compound  symmetry  case  theory  remark  result  observed
Mg3V2O8  Cmce, No. 64  -  r2SCAN  -  lattice parameter along the a axis 6.031 Å; b lattice parameter 11.44 Å; lattice parameter c 8.290 Å  a = 6.062, b = 11.44, c = 8.315 Å (powder, 298 K, X-ray diffraction, on the paper's own axes)
WC-type ZrSe  -  (11-20) slab, slab thickness = 10.6 Å  PBEsol  -  electron work function 3.48 eV  -
La5Si3O  P63/mcm  Cl substituting for O, 1 in 4  LDA  doubtful: it includes the strain energy of another functional's geometry  substitution energy E_sub 2.68 eV  -
GaAl2N2As  P1  neutral Cu interstitial, 24-atom cell  HSE06  -  mean density of states in a window of roughly ±0.4 eV centred on EF 0.092 states/eV per atom  -
La3IrPt2  C2/m  Ni substituting for Pt (site 1 of 2), 1 in 12  r2SCAN  -  lattice parameter along the a axis 13.85 Å; b lattice parameter 4.596 Å; lattice parameter c 9.792 Å; average nearest-neighbor distance at the 8-coordinate dopant site 2.927 Å; ΔV_atom/V_atom -0.531 %  -
ordered Co2Si0.75Ge0.25  Pm, No. 6  -  SevenNet-l3i5 (machine-learned potential)  -  energy relative to the composition-weighted average of Co2Si and Co2Ge in their Pnma forms 5.986 meV/atom  -
low quartz (SiO2)  -  Nb atom occupying a Si lattice site (Nb_{Si}), 1 in every 9 substituted  PBEsol  -  total spin magnetic moment of the cell 1 μ_B  -
Ta2Nb3CN4  P-6m2, No. 187  O atom occupying a N lattice site (O_{N}) (next to 3 Nb and 3 Ta), 1 in every 16 substituted  PBEsol  -  mean density of states in a window of roughly ±0.4 eV centred on EF 0.272 states/eV per atom  -
ordered In0.8Al0.2P0.8As0.2  I-4m2, No. 119  (100) slab, slab thickness = 6.2 Å  optPBE-vdW  doubtful: it includes the strain energy of another functional's geometry  specific surface energy 0.76 J/m²  -
ordered Sr0.2Ca0.8O  C2/m, No. 12  P atom occupying an O lattice site (P_{O}) (next to 4 Ca and 2 Sr), 1 in every 15 substituted  SCAN+rVV10  -  total spin magnetic moment of the cell 1 μ_B; largest single-site spin moment (m_max) 0.345 μ_B  -
Cs2CaClI3  Immm, No. 71  -  PBEsol  -  theoretical minimum direct energy gap 4.128 eV  -
Bi2Sn3As6  Cm, No. 8  In atom occupying a Sn lattice site (In_{Sn}) (site 1 of 3), 1 in every 9 substituted  MS-PBEl  doubtful: it includes the strain energy of another functional's geometry  substitution energy E_sub -0.01 eV  -
MgZr2Rh  P4mm, No. 99  (110) slab, slab thickness = 9.1 Å  r2SCAN  -  mean distance to the closest neighbouring atom 2.767 Å; film thickness t from the outermost nuclear positions 6.908 Å; smallest interatomic separation 2.591 Å  -
δ-AuSn  P63/mmc  Ta substituting for Sn, 1 in 16  r2SCAN+SOC  -  mean density of states in a window of roughly ±0.4 eV centred on EF 0.394 states/eV per atom  -
L12 Pt3In  -  Ti atom occupying an In lattice site (Ti_{In}), 1 in every 8 substituted  r2SCAN  -  mean density of states in a window of roughly ±0.4 eV centred on EF 0.621 states/eV per atom  -
Pd2B  Pnnm, No. 58  Li atom occupying a Pd lattice site (Li_{Pd}), 1 in every 16 substituted  HSE06  -  substitution energy E_sub 0.72 eV  -
titanite-type CaGe2O5  C2/c  Zn substituting for Ge (6-fold site), 1 in 8  HSE06  -  theoretical largest energy gap near the Fermi level 2.479 eV; theoretical ε(lowest unoccupied) − ε(highest occupied) 1.933 eV; total spin magnetic moment of the cell 2 μ_B; largest single-site spin moment (m_max) 0.759 μ_B  -
In5AsSb4  Cm  (010) surface, 4.6 Å film  r2SCAN  -  E_vac − E_CBM 3.68 eV  -
Na2LiCoH6  Fm-3m, No. 225  (110) slab, slab thickness = 7.4 Å  PBEsol  -  E_vac − E_CBM 2.77 eV  -
K2NaZnF6  I4/m, No. 87  Cd atom occupying a Zn lattice site (Cd_{Zn}), 1 in every 4 substituted  HSE06  doubtful: the cell isn't fully relaxed  substitution energy E_sub 0.89 eV  -
CoTe  P4/nmm, No. 129  Ga atom occupying a Co lattice site (Ga_{Co}), 1 in every 16 substituted  PBEsol+DMFT  -  maximum dynamically screened moment of a d shell in the paramagnetic state 0.327 μ_B; largest instantaneous d-shell magnetic moment 1.453 μ_B  -
YScZnIn  F-43m, No. 216  (110) slab, slab thickness = 5.0 Å  HSE12s  doubtful: it includes the strain energy of another functional's geometry  specific surface energy 1.11 J/m²  -
V3CrSe8  R-3m, No. 166  two-dimensional crystal, layer count 1  HSE06  -  theoretical VBM–CBM gap 0.00 eV  -
Au7ZnIn2Sb2  Fmmm, No. 69  Ni atom occupying an Au lattice site (Ni_{Au}) (6-fold site), 1 in every 14 substituted  r2SCAN  -  substitution energy E_sub 0.29 eV  -